First-principles data

tetragonal Sr2CrTaO6 (space group I4/m, No. 87) was studied in r2SCAN (remark: not the ground state), where its lattice constant a equals 5.572 Å, its lattice parameter c equals 7.933 Å, its crystal density equals 6.799 g cm⁻³ and its average nearest-neighbor distance equals 2.115 Å. Experiment gives it a = 5.575, c = 7.881 Å (295 K, neutron powder diffraction).
Within EAM (force field), WFeNi6 (space group P4/mmm) (at 7.5 GPa) is found to have a V/N of 11.0 Å³/atom.
Within rVV10, monoclinic C10H8N2Se2 (space group P21/c, No. 14) is found to have a V/N of 11.1 Å³/atom.
hemusite (Cu6SnMoS8) was studied in HSE06, where its calculated VBM–CBM gap equals 1.77 eV.
Within SG4, tetragonal PbLaN (space group P4/nmm, No. 129) is found to have a min. optical phonon freq. at Γ (imag. as negative) of 34.46 cm-1.
monoclinic NbP2 (niobium diphosphide) (space group C2/m, No. 12) (-3% (010) biaxial strain) was studied in HISS, where its V/N equals 15.0 Å³/atom.
Within BLYP, orthorhombic HfFePb (space group Pnma, No. 62) is found to have a calculated VBM–CBM gap of 0.00 eV.
orthorhombic C5H6IN3O2 (space group P212121, No. 19) (2 GPa) was studied in HSE06+D3(BJ), where its calculated VBM–CBM gap equals 2.56 eV. In the lab, C5H6IN3O2 (P212121) at ambient pressure shows an optical gap of 2.53 eV (UV-Vis transmission cutoff).
tetragonal Pr2ZrO2 (space group I4/mmm, No. 139) was studied in MACE-MPA-0 (machine-learned potential), where its min. optical phonon freq. at Γ (imag. as negative) equals 56.46 cm-1.
Within PET-MAD-S 1.6+D3(BJ) (machine-learned potential), triclinic C6H12Se2 (space group P-1, No. 2) (1 GPa) is found to have a V/N of 9.5 Å³/atom.
cubic perovskite CaNbO3 (space group Pm-3m, No. 221) was studied in HSE06, where its density of states within about 0.2 eV of the Fermi energy equals 0.201 states/eV per atom.
Within HSE06+D3(BJ), HfTi4S10 (space group P-3m1) (-3% biaxial strain in the (0001) plane) (remark: doubtful) is found to have a calculated minimum direct energy gap of 1.141 eV.
Within PET-MAD-S 1.6 (machine-learned potential), Ag3BiSe4 (space group I-42m) (+1.2% biaxial strain in the (001) plane) is found to have a V/N of 28.6 Å³/atom.
Within M08-SO, beta-copper(I) aluminate is found to have a calculated minimum direct energy gap of 5.583 eV.
Within r²SCAN+SOC, orthorhombic Ta3Mo5 (space group Imm2, No. 44) (remark: doubtful: it includes the strain energy of another functional's geometry) is found to have a formation energy from the elements of -0.17 eV atom⁻¹.
tetragonal CsRbK2Sr4Bi4 (space group I4mm, No. 107) was studied in r2SCAN, where its electron effective mass m* equals 0.19 m_0.
Within EAM (force field), tetragonal Ti4AgAl5 (space group P4/mmm, No. 123) (+2.4% [001] uniaxial strain) is found to have a V/N of 17.5 Å³/atom.
Within PBEsol, Ta3W2Al6 (space group Cmmm) is found to have a V/N of 15.7 Å³/atom.
tetragonal ordered ZnS0.2Te0.8 (space group I-4, No. 82) was studied in PBEsol, where its V/N equals 26.0 Å³/atom.
tetragonal Ba2ZrGeO6 (space group P4/mmm, No. 123) was studied in SevenNet-0 (machine-learned potential), where its min. optical phonon freq. at Γ (imag. as negative) equals -240.5 cm-1.
Within r²SCAN+D3(BJ), rhombohedral InGaSe3 (space group R3m, No. 160) is found to have a formation energy from the elements of -0.57 eV atom⁻¹.
gamma-TiCu was studied in r2SCAN, where its V/N equals 14.1 Å³/atom. Experiment gives TiCu (P4/nmm) a volume of 14.22 Å³/atom (diffraction).
InAlP2 (space group P-4m2) was studied in GW (G₀W₀@PBE), where its calculated minimum direct energy gap equals 2.442 eV. In experiments on Al0.5In0.5P (alloy, F-43m), the smallest direct gap is 2.61 eV (film, 6e+17 carriers per cm³, p-type cladding layer in laser structure, photoreflectance).
Within HSE06, La4Ni6Au2SiGe7 (space group I-42m) (-1% biaxial strain in the (001) plane) is found to have a calculated VBM–CBM gap of 0.00 eV.
Within PBEsol, LaTaO4 (space group P-4m2) is found to have a V/N of 12.3 Å³/atom. In experiments on LaTaO4 (Cmc21), the volume is 13.63 Å³/atom (diffraction).
Pb4Ge7C5 (space group Pm) (at 10 GPa) was studied in r2SCAN, where its density of states within about 0.4 eV of the Fermi energy equals 0.248 states/eV per atom.
AgTlS2 (space group Amm2) was studied in PBEsol, where its formation energy from the elements equals -0.10 eV atom⁻¹.
Within PBEsol+SOC, tetragonal Sc4Ti2N (space group I4/mmm, No. 139) is found to have a density of states within about 0.2 eV of the Fermi energy of 1.520 states/eV per atom, a maximum local spin moment of 1.106 Bohr magnetons and a largest absolute orbital contribution to an atom's magnetic moment of 0.018 Bohr magnetons.
Within r2SCAN, hexagonal MgZrS2 (space group P63/mmc, No. 194) (in the unit cell of MgZrSe2) is found to have a Voigt–Reuss–Hill shear modulus of 43.85 GPa, a Young's modulus (Voigt–Reuss–Hill average) of 104.8 GPa, a C11 of 115.6 GPa, a C12 of 21.17 GPa and a C13 of 25.70 GPa.
Within HSE06, tetragonal Lu5Ru4In (space group P4/mmm, No. 123) is found to have a min. optical phonon freq. at Γ (imag. as negative) of 38.88 cm-1.
Within r²SCAN+D3(BJ), triclinic CH7Ga3O (space group P-1, No. 2) is found to have a V/N of 14.7 Å³/atom.
Within PET-MAD-S 1.6 (machine-learned potential), tetragonal Mg2CdZn2Se5 (space group I-4m2, No. 119) (+3.6% [100] uniaxial strain) is found to have a strain energy Es of 5.881 meV/atom and a uniaxial stress σ (positive in tension) of 2.077 GPa.